According to r2SCAN, RhPt [R-3m] (+1.6% isotropic strain within the (0001) plane) has an atomic volume of 14.8 A^3/atom.

At the PBE+U level, Gd3Cu4Ga7 [C2/m] shows a unit-cell edge length a of 15.70 angstrom, a cell parameter along the b axis of 4.229 angstrom, a lattice constant c of 9.531 angstrom and a β angle of the conventional unit cell of 127.3 °.

At the PET-OMat-S (machine-learned potential) level, Nb3Co3SnGeSi2 [Pm] shows an atomic volume of 15.8 A^3/atom.

According to PBE+D3(BJ), InTe [P6₃/mmc] has an atomic volume of 35.0 A^3/atom. Measurements on InTe (Fm-3m) find a volume of 29.22 Å³/atom (diffraction).

At the r2SCAN level, CoTiF₆ [Fm-3m] (-4.5% biaxial strain parallel to (001), zero out-of-plane strain) (remark: not the ground state) shows a magnetic moment per atom of 0.38 μ_B/atom.

According to PBE, ScCuTe2 [P3m1] (+2% uniaxial strain along [11-20]) has an atomic volume of 26.6 A^3/atom.

According to PBEsol, wurtzite AlN [P6₃mc] (-0.8% axial strain in the [11-20] direction) has a min. optical phonon freq. at Γ (imag. as negative) of 232.9 1/cm and an ε∞ (isotropic average) of 4.558. In experiments on unstrained AlN (P63mc), the electronic permittivity is 4.6.

At the r2SCAN level, PbSi₂CGe₂ [P3m1] (remark: doubtful: it includes the strain energy of another functional's geometry) shows a formation energy from the elements of 0.34 eV/atom.

At the SCAN level, ScAlN2 [Cm] (-1.5% biaxial strain in the (010) plane, other dimensions held) shows a hole effective mass (harmonic mean over directions) of 2.675 m₀.

At the r2SCAN level, body-centered cubic Nb (under 10 GPa pressure) shows an atomic volume of 17.1 A^3/atom. When Nb (Im-3m) at ambient pressure is measured, the volume is 17.98 Å³/atom (diffraction).

According to mBJ, HgSiO₃ [C2/m] has an electron band mass of 0.36 m₀.

According to LDA, 24R-SiC has a formation energy from the elements of -0.28 eV/atom. When SiC (β, cubic, F-43m) is measured, the formation enthalpy is -65 kJ/mol, or -0.337 eV/atom (298 K).

At the MACE-MPA-0 (machine-learned potential) level, GeSi₄C₇ [P-6] (remark: doubtful: it includes the strain energy of another functional's geometry) shows a formation energy from the elements of 0.53 eV/atom.

According to PET-OMat-S (machine-learned potential), ZrW₂N₃ [Immm] (remark: without LO-TO splitting) has a top zone-centre optical mode of 688 1/cm.

According to PET-OMat-S (machine-learned potential), PdPtP [P-62m] has an atomic volume of 15.0 A^3/atom.

According to PBE, LaYFe₂O₆ [P4/mmm] has an atomic volume of 11.1 A^3/atom.